Simulation summary

We ran r2SCAN-L on intermetallic RhPb (P6/mmm, #191) and found that its E_f is -0.10 eV per atom. In experiments on RhPb (P6/mmm), the formation enthalpy is -33 kJ/mol (high-temperature direct synthesis calorimetry).

We ran RPBE on BGO (BGO) and found that its E_f is -1.34 eV per atom.

When BaV2O5(SeO3) (Pnma, #62) is calculated with LAK, the E_f is -2.37 eV per atom.

We ran r2SCANh on D019 yttrium trialuminide (P6_3/mmc, #194) and found that its E_f is -0.48 eV per atom. In the lab, it shows a formation enthalpy of -185.6 kJ/mol (Calvet calorimetry).

We ran BEEF-vdW, with its ensemble's spread on covellite copper monosulfide and found that its E_f is -0.20 eV per atom. Experimentally, it has a formation enthalpy of -53.1 kJ/mol, or -0.275 eV/atom (298 K).

We ran DFT-PBEsol on PbBrF (lead bromofluoride) (P4/nmm, #129) and found that its E_f is -1.65 eV per atom.

We ran PBE+D3 on cubic spinel cadmium indate and found that its E_f is -1.49 eV per atom.

When trigonal magnesium antimonide is calculated with PBE0, the E_f is -0.50 eV per atom. In the lab, it shows a formation enthalpy of -68 kcal/mol.

When the barium lanthanum indium selenide BaLa2In2Se7 (Pbam, #55) is calculated with HSEsol, the E_f is -1.67 eV per atom.

We ran PBE+D3 on B1 potassium hydride and found that its E_f is -0.27 eV per atom. In the lab, it shows a formation enthalpy of -57.7 kJ/mol (powder, tabulated standard enthalpy of formation).

We ran B3LYP on RhSi (rhodium silicide) (P2_1/c, #14) and found that its E_f is -0.78 eV per atom. In experiments on RhSi (P213), the formation enthalpy is -0.63312 eV/atom.

We ran BLYP on corundum-type Mg4Ta2O9 (P-3c1, #165) and found that its E_f is -3.01 eV per atom.

When Tl6SeI4 (thallium selenoiodide) (P4/mnc, #128) is calculated with PBE+D3, the E_f is -0.57 eV per atom. Experimentally, Tl6SeI4 (P4/mnc) has a formation enthalpy of -609.7 kJ/mol, or -0.5745 eV/atom (298 K, EMF).

We ran r2SCAN+rVV10, corrected for spin-orbit coupling on the barium tantalum selenide Ba3Ta2Se9 (P2_1/c, #14) and found that its E_f is -1.51 eV per atom.

We ran BEEF-vdW on α-cadmium phosphide and found that its E_f is -0.06 eV per atom. Experiment gives it a formation enthalpy of -100.9 kJ/mol (298 K).

We ran r2SCAN+D3 on zinc-blende CdTe (F-43m) and found that its E_f is -0.53 eV per atom. Experiment gives it a formation enthalpy of -22.1 kcal/mol (zincblende).